Simulation summary

Pd3 Pt3 Sb2 in I-4m2, no. 119 / DFT (PBEsol) / cell parameter a: 3.958 Å / c-axis length: 16.49 Å / ρ_calc: 14.76 g/cm^3 / average nearest-neighbor distance: 2.767 Å
SmFe6Ga6 in Immm / DFT (PBE) / cell parameter a: 5.041 Å / lattice constant b: 8.558 Å / c-axis length: 8.687 Å
Mn1 Pd2 in Pnma, no. 62, uniaxial [001] strain of +0.5% / DFT (PBEsol) / cell parameter a: 5.401 Å / lattice constant b: 3.915 Å / c-axis length: 8.080 Å / ρ_calc: 10.41 g/cm^3 / average nearest-neighbor distance: 2.657 Å / shortest Pd–neighbor distance in the first coordination shell: 2.647 Å
ScTe in P63/mmc, +2% uniaxial strain along [0001] / r2SCAN meta-GGA / cell parameter a: 4.105 Å / c-axis length: 14.04 Å / ρ_calc: 5.594 g/cm^3 / average nearest-neighbor distance: 2.930 Å / shortest Te–neighbor distance in the first coordination shell: 2.911 Å / longest Te–X distance (X = first-shell neighbor): 2.988 Å [measured: unstrained ScTe (P63/mmc): a = 4.097, c = 13.602 Å (293 K, diffraction); unstrained ScTe (hexagonal, P63/mmc): density = 5.65 g/cm³ (298 K)]
CoPd in R-3m, +2.25% uniaxial strain along [0001] / DFT (PBE) / cell parameter a: 2.667 Å / c-axis length: 13.18 Å / ρ_calc: 10.15 g/cm^3 / average nearest-neighbor distance: 2.667 Å / shortest Co–neighbor distance in the first coordination shell: 2.667 Å / longest Co–X distance (X = first-shell neighbor): 2.682 Å
F10 K2 O1 V2 in P2/c, no. 13 / PBE+U / cell parameter a: 6.849 Å / lattice constant b: 5.386 Å / c-axis length: 13.98 Å / lattice parameter β (conventional cell): 104.0 deg
Ti2HfCN2 in P3m1, +1.2% biaxial strain in the (0001) plane / DFT (PBEsol) / cell parameter a: 3.119 Å / c-axis length: 7.431 Å / ρ_calc: 8.334 g/cm^3 / average nearest-neighbor distance: 2.165 Å / shortest C–neighbor distance in the first coordination shell: 2.169 Å / longest C–X distance (X = first-shell neighbor): 2.227 Å
Au1 Cl1 Te2 in Cmcm, no. 63, pressure: 1.5 GPa / DFT (PBE) / cell parameter a: 4.088 Å / lattice constant b: 12.13 Å / c-axis length: 8.699 Å / ρ_calc: 7.505 g/cm^3 / average nearest-neighbor distance: 2.801 Å [measured: Au1 Cl1 Te2 (Cmcm): a = 4.02, b = 11.867, c = 8.773 Å (diffraction, on the paper's own axes)]
B33 ZrNi / DFT (PBEsol) / cell parameter a: 3.266 Å / lattice constant b: 9.869 Å / c-axis length: 4.011 Å / ρ_calc: 7.703 g/cm^3 / average nearest-neighbor distance: 2.616 Å / shortest Ni–neighbor distance in the first coordination shell: 2.586 Å [measured: a = 3.262, b = 9.972, c = 4.103 Å (orthorhombic Cmcm, 300 K, powder XRD, on the paper's own axes)]
Ag1 Cr1 O5 Ta1 in C2/c, no. 15 / PBE+U / cell parameter a: 7.369 Å / lattice constant b: 8.972 Å / c-axis length: 7.619 Å / lattice parameter β (conventional cell): 116.0 deg
Mo1 S3 Se5 W3 in Cm, no. 8, (100) in-plane biaxial strain of +0.8% / PBE+D3(BJ) / cell parameter a: 25.66 Å / lattice constant b: 3.256 Å / c-axis length: 5.639 Å / ρ_calc: 8.224 g/cm^3 / average nearest-neighbor distance: 2.465 Å / shortest S–neighbor distance in the first coordination shell: 2.412 Å
Li2TaNbO6 in C2, +2% uniaxial strain along [010] / DFT (PBEsol) / cell parameter a: 5.004 Å / lattice constant b: 9.787 Å / c-axis length: 5.043 Å / ρ_calc: 5.263 g/cm^3 / average nearest-neighbor distance: 1.974 Å / shortest Nb–neighbor distance in the first coordination shell: 1.942 Å
Cl6 Co1 Ir1, ultrathin sheet / DFT (PBE) / cell parameter a: 5.967 Å / average nearest-neighbor distance: 2.284 Å / z_max − z_min of the atomic positions: 2.562 Å / shortest Ir–neighbor distance in the first coordination shell: 2.353 Å / longest Ir–X distance (X = first-shell neighbor): 2.353 Å
NiAs-type MoN, pressure: 10 GPa / DFT (PBE) / cell parameter a: 2.828 Å / c-axis length: 5.653 Å / ρ_calc: 9.324 g/cm^3 / average nearest-neighbor distance: 2.160 Å / shortest N–neighbor distance in the first coordination shell: 2.160 Å / longest N–X distance (X = first-shell neighbor): 2.160 Å [measured: MoN (hexagonal) at ambient pressure: density = 9.2 g/cm³ (298 K)]
Hf1 Pt1 Si1 in F-43m, no. 216, pressure: 16 GPa / DFT (PBE) / cell parameter a: 5.942 Å / ρ_calc: 12.72 g/cm^3 / average nearest-neighbor distance: 2.573 Å
As1 Cl1 V1 in Amm2, no. 38, uniaxial [001] strain of -2.4% / PBE+D3(BJ) / cell parameter a: 13.28 Å / lattice constant b: 3.157 Å / c-axis length: 5.025 Å / ρ_calc: 5.086 g/cm^3 / average nearest-neighbor distance: 2.465 Å / shortest Cl–neighbor distance in the first coordination shell: 2.360 Å